First-principles data

[PBEsol] SrMg2Ti2O7 (Imm2, orthorhombic), uniaxially strained by -3% along [100]: average volume per atom = 11.0 Å3/atom
[BEEF-vdW] 2H-SnS2 (P-3m1, trigonal), (10-10) biaxial strain, ε = -0.8%: average volume per atom = 25.2 Å3/atom
[PET-OMat-S (machine-learned potential)] CuAu-ordered GaAlAs2 (P-4m2, tetragonal): average volume per atom = 23.7 Å3/atom
[vdW-DF-cx] LuBrI2 (P2_1/m, monoclinic): average volume per atom = 35.5 Å3/atom
[r2SCAN] Pb3ZnSe4 (Amm2, orthorhombic): average volume per atom = 28.4 Å3/atom
[SevenNet-0 (machine-learned potential)] NaYO2 (P6_3/mmc, hexagonal): average volume per atom = 14.5 Å3/atom [observed: NaYO2 (C2/c): volume = 13.62 Å³/atom (diffraction)]
[PET-OMat-S (machine-learned potential)] PbSn5Se6 (C2/m, monoclinic): average volume per atom = 28.2 Å3/atom
[PET-OMAD-S (machine-learned potential)] CuAlS2 (R-3m): average volume per atom = 18.2 Å3/atom [observed: CuAlS2 (I-42d): volume = 18.38 Å³/atom (diffraction)]
[r2SCAN] Na2Al2P2S (C2/m, monoclinic): average volume per atom = 21.3 Å3/atom
[HSE06] δ′-Ti2N (I4_1/amd, tetragonal), (001) biaxial strain, ε = +2%: average volume per atom = 12.7 Å3/atom [observed: unstrained Ti2N (I41/amd): volume = 12.58 Å³/atom (diffraction)]
[PBEsol] Zr2Cd3 (P4/nmm, tetragonal): average volume per atom = 20.7 Å3/atom
[r²SCAN+D4] wurtzite ZnSe (P6_3mc, hexagonal): average volume per atom = 22.5 Å3/atom [observed: volume = 22.39 Å³/atom (diffraction)]